Computed values

[DFT-PBE] Ga₂Al₃P₄As (112̄0) (R3m, rhombohedral), 3.9 Å film: surface energy per unit area = 0.6 J/m2
[DFT-PBE] Co (Fm-3m), (110) surface, 3.7 Å film: surface energy per unit area = 2.5 J/m2 [expt.: Co (Fm-3m): mean surface energy = 2.282 J/m² (high temperature, near melting point)]
[DFT-PBEsol] rocksalt ZnO (001) (Fm3̄m, cubic), 8.5 Å film: surface energy per unit area = 0.8 J/m2
[RPBE] SrZn₂Ag (110) (P4/mmm, tetragonal), 9.7 Å film (remark: doubtful: it includes the strain energy of another functional's geometry): surface energy per unit area = 0.0 J/m2
[PET-MAD-S 1.6 (machine-learned potential)] Si₅C₃Ge₂ (100) (C2, monoclinic), 15.3 Å film (remark: doubtful: the cells may differ in a second way, such as a distortion that only some of them made, so their differences needn't come from the stated change): surface energy per unit area = 1.7 J/m2
[RPBE] AuCu3Sn4 (C2/m), (010) surface, 6.3 Å film (remark: doubtful: it includes the strain energy of another functional's geometry): surface energy per unit area = 0.8 J/m2
[DFT-PBE] HInO2 (Pmn21), (100) surface, 10.0 Å film: surface energy per unit area = 1.1 J/m2
[PET-OMat-S (machine-learned potential)] pyrite-type PtBi₂ (001) (Pa3̄, cubic), 6.7 Å film: surface energy per unit area = 0.5 J/m2
[DFT-PBE] Mn₃Ge (0001) (P6₃/mmc, hexagonal), 4.2 Å film: surface energy per unit area = 1.9 J/m2
[DFT (LDA)] NaMnP (100) (P4/nmm, tetragonal), 7.5 Å film (remark: doubtful: it includes the strain energy of another functional's geometry): surface energy per unit area = 1.4 J/m2
[EAM (force field)] Pt (001) (Fm3̄m, cubic), 5.9 Å film: surface energy per unit area = 1.6 J/m2 [expt.: Pt (Fm-3m): mean surface energy = 2.49 J/m² (by extrapolating the liquid's surface tension to 0 K)]
[DFT-PBE] Cs2GeF6 (Fm-3m), (110) surface, 6.5 Å film: surface energy per unit area = 0.1 J/m2
[DFT-PBEsol] epsilon-In₂S₃ (0001), 11.7 Å film: surface energy per unit area = 0.2 J/m2
[Tersoff (force field)] wurtzite GaN (P63mc), (10-10) surface, 11.0 Å film: surface energy per unit area = 1.8 J/m2
[PET-MAD-S 1.6 (machine-learned potential)] Cd₂HgS₂Te (112̄0) (P3m1, trigonal), 6.4 Å film: surface energy per unit area = 0.3 J/m2
[PET-OMat-S (machine-learned potential)] NbAs (110) (I4₁md, tetragonal), 7.3 Å film: surface energy per unit area = 1.9 J/m2
[DFT-PBE] TaV₄ (110) (C2/m, monoclinic), 8.1 Å film: surface energy per unit area = 2.5 J/m2
[DFT-PBEsol] CrMoCN (112̄0) (P6̄m2, hexagonal), 6.9 Å film (remark: doubtful): surface energy per unit area = 3.2 J/m2
[PET-MAD-S 1.6 (machine-learned potential)] Cs₂RbI₃ (110) (I4/mmm, tetragonal), 15.1 Å film: surface energy per unit area = 0.1 J/m2
[SCAN] MnP-type PtGe (Pnma), (001) surface, 12.3 Å film (remark: doubtful: it includes the strain energy of another functional's geometry): surface energy per unit area = 1.3 J/m2
[optB88-vdW] IrPtSi₂ (010) (Pmc2₁, orthorhombic), 12.0 Å film (remark: doubtful: it includes the strain energy of another functional's geometry): surface energy per unit area = 2.3 J/m2
[r2SCAN+D3(BJ)] Sr (001) (Fm3̄m, cubic), 12.0 Å film (remark: doubtful: it includes the strain energy of another functional's geometry): surface energy per unit area = 0.4 J/m2
[PW91] rhombohedral Sb (R-3m), (11-20) surface, 8.8 Å film: surface energy per unit area = 0.4 J/m2
[DFT-PBEsol] Ti₃Cr₂N₅ (100) (C2/m, monoclinic), 4.3 Å film: surface energy per unit area = 2.8 J/m2